Computed values

1. AuCu2Br3 [P3m1]: LDA mean atomic volume 22.3 A^3/atom
2. Ag2ZnSnS4 (AZTS) [I-42m], (110) biaxial strain, ε = +1.5%: PET-MAD-S 1.6 (machine-learned potential) mean atomic volume 23.3 A^3/atom
3. LaGa2 [P6/mmm], -0.75% biaxial strain in the (0001) plane: PET-OMat-S (machine-learned potential) (remark: without LO-TO splitting) top zone-centre optical mode 241 cm⁻¹
4. SnGe [F-43m]: SCAN (remark: without LO-TO splitting) top zone-centre optical mode 231 cm⁻¹
5. Sc2Ni2SnTe [R3m], under 6 GPa: GGA-PBE computed band-gap energy 0.23 eV
6. HfTaC2 [P4/mmm]: TPSS heat of formation -0.94 eV atom⁻¹
7. Re4S4Se3Te [P3m1]: LDA total magnetic moment per atom 0.00 μB/atom
8. PbMgSeTe [P3m1]: RPBE heat of formation -0.68 eV atom⁻¹
9. WSSe [P-6m2], +1.5% biaxial strain in the (0001) plane: PBE+D3(BJ) length of lattice vector a 3.261 Å, c-axis length 24.79 Å, density ρ 8.579 g/cc, average nearest-neighbor distance 2.471 Å, shortest bond length from W to its first coordination sphere 2.423 Å, longest center-to-vertex distance in the W coordination polyhedron 2.538 Å
10. In2PAs [P-4m2], uniaxially strained by +0.75% along [001]: GGA-PBEsol strain energy 0.246 meV atom⁻¹, axial stress under uniaxial loading (tensile positive) 0.385 GPa
11. CaTiCd4Sb4 [P2/m], uniaxially strained by +2.4% along [010]: LDA total magnetic moment per atom 0.16 μB/atom
12. Au2O3 (gold sesquioxide) [Fdd2]: GGA-PBE (remark: doubtful) heat of formation -0.05 eV atom⁻¹; vs measured: formation enthalpy -3 kcal/mol
13. LiNiVO4 (lithium nickel vanadate) [Cmcm], applied [010]–[100] shear of +1.8%: PBE+U maximum spin magnetic moment on a single atom 1.754 Bohr magnetons
14. ZrSe2 (zirconium(IV) selenide) [P2_1/c]: GFN1-xTB (tight binding) mean atomic volume 23.3 A^3/atom
15. K4HF3 [P4/mmm]: SevenNet-0 (machine-learned potential) heat of formation -2.08 eV atom⁻¹
16. MoReS2Se2, atomically thin sheet, both in-plane lattice constants changed by -0.75%: GGA-PBEsol (remark: doubtful) work function 4.09 eV
17. Cu3NiAl4 [R3]: GGA-PBEsol (remark: doubtful) length of lattice vector a 6.681 Å, c-axis length 8.026 Å, average of the 13 shortest interatomic distances from the Cu site 2.693 Å
18. Te (tellurium) [Pm-3m]: GGA-PBE mean atomic volume 32.7 A^3/atom; vs measured: Te (P3121): volume 33.94 Å³/atom (diffraction)
19. BaSrTi2O6 (BST 50/50) [P4mm], (001) biaxial strain, ε = +1.5%: GGA-PBEsol lowest zone-centre optic mode frequency (negative when imaginary) -192.1 cm⁻¹, ⟨ε_∞⟩ 6.530, isotropically averaged refractive index n(λ → ∞) 2.555, birefringence (n_e − n_o) 0.002; vs measured: Ba0.5Sr0.5TiO3 (alloy, Pm-3m): electronic permittivity 5.43 (298 K, square of refractive index, film deposited at 25% OMR, refractive index squared), refractive index 2.37 (film, at 600 nm, 298 K)
20. Ni3TlTe3 [P6_3/m]: HSE computed band-gap energy 0.00 eV
21. GaBP2 [P-4m2]: SevenNet-0 (machine-learned potential) C44 47.22 GPa
22. LaNi5 (lanthanum pentanickel) [P6/mmm], constrained to the LuNi5 lattice: GGA-PBEsol average nearest-neighbor distance 2.443 Å, average of the 18 shortest interatomic distances from the La site 2.967 Å
23. Ti2NbMoS8 [C2/m], (100) biaxial strain, ε = +0.5%: GGA-PBE computed band-gap energy 0.00 eV
24. TiTaGeSi3 [C222], (010) biaxial strain, ε = -3%: LDA+SOC electronic DOS in a window of about ±0.4 eV centered on the Fermi energy 0.294 states/eV per atom